Simulation summary

| Formula | Space group | System | Theory | V/N [Å³/atom] | lab value |
|---|---|---|---|---|---|
| Co8SiGe3 | Pm-3m | - | PET-OMat-S (machine-learned potential) | 13.1 | - |
| AlB2-type B2Cr | - | +1.5% biaxial strain in the (11-20) plane | r2SCAN meta-GGA | 8.0 | unstrained B2Cr (P6/mmm): volume = 7.82 Å³/atom (diffraction) |
| SeTe2 | #1 | - | DFT-LDA | 28.5 | - |
| Ca2Pt3Sb | #166 | - | r2SCAN meta-GGA | 19.9 | - |
| AgAl7 | #123 | - | HSEsol | 16.2 | - |
| Hg3Mg3S4Se2 | #99 | - | r2SCAN meta-GGA | 20.5 | - |
| Pt3S5O | R3 | - | HSE06+D3(BJ) | 16.2 | - |
| AlGaO3 | #148 | - | PET-OMAD-S (machine-learned potential) | 9.1 | - |